Simulation summary

[M05] MgZn5S6 in C222, No. 21, uniaxial [001] strain of -3%: onset of strong absorption (10 per μm) = 5.602 eV, reflectance at 589 nm = 13.76 %, refractive index at 589 nm = 2.179, extinction coefficient at 589 nm = 0.000, refractive index at 193 nm = 3.048, extinction coefficient at 193 nm = 0.692
[PBEsol] MgZn5S4Te2 in R3, No. 146: bulk modulus = 63 GPa
[r2SCAN] MgGeP2 in Cm: volume = 22.5 Å³/atom
[MACE-MPA-0 (machine-learned potential)] BaPd2O4 in P21/m, No. 11: formation energy = -1.14 eV/atom
[PBEsol] Cs2UO4 in I4/mmm, No. 139, under biaxial strain of +1.5% in the (001) plane (remark: without LO-TO splitting): highest zone-center phonon frequency = 676 cm-1
[vdW-DF-cx] In3GaTeS3 in Pm, +0.5% biaxial strain in the (001) plane: computed smallest direct gap = 1.310 eV
[PBEsol] monoclinic ScOF in P21/c, -1% biaxial strain in the (001) plane: volume = 11.2 Å³/atom; vs expt.: unstrained ScOF (P21/c): volume = 11.46 Å³/atom (diffraction)
[MACE-MPA-0 (machine-learned potential)] Zr6Sn3N2 in C2/m, No. 12: volume = 19.1 Å³/atom